Calculated properties

PBEsol run on Mn5Pt4Au [P4/mmm], ferromagnetic (100) sheets with alternating magnetization finished: electronic DOS in a window of about ±0.4 eV centered on the Fermi energy = 0.472 states/eV per atom, maximum spin magnetic moment on a single atom = 3.675 μ_B, total energy relative to the ferromagnetically initialized calculation = -225.9 meV per Mn atom
mBEEF run on CsCl-type VRu, ε_[111] = +1.2%, uniaxial finished: electronic DOS in a window of about ±0.2 eV centered on the Fermi energy = 1.574 states/eV per atom, mean Fermi velocity ⟨vF⟩ = 3.251 10⁵ m/s, E(ε) − E(0) = 1.505 meV atom⁻¹, uniaxial stress (+ tensile, − compressive) = 2.893 GPa
r²SCAN run on Sr2Ag2CoO2Se2 [I4/mmm] finished: E_form = -1.51 eV per atom
PBEsol run on Fr2Cu2Br3Cl3 [R-3m] finished: electronic DOS in a window of about ±0.2 eV centered on the Fermi energy = 0.339 states/eV per atom
HSE06 run on Ba2ZnO3 [Immm], +2% uniaxial strain along [100] finished: cell volume per atom = 17.7 Å³/atom [experiment: unstrained Ba2ZnO3 (C2/c): volume = 17.36 Å³/atom (diffraction)]
PBEsol run on Tl2PbBr4 [C2/m], ε_[100] = -3.6%, uniaxial finished: me* = 0.25 m_e
WC run on Sc4In3N7 [I4/mmm], P = 12 GPa finished: theoretical band gap Eg = 0.23 eV
vdW-DF2 run on CdI2-type titanium ditelluride finished: theoretical band gap Eg = 0.00 eV [experiment: band gap = 0 eV (metallic, no gap)]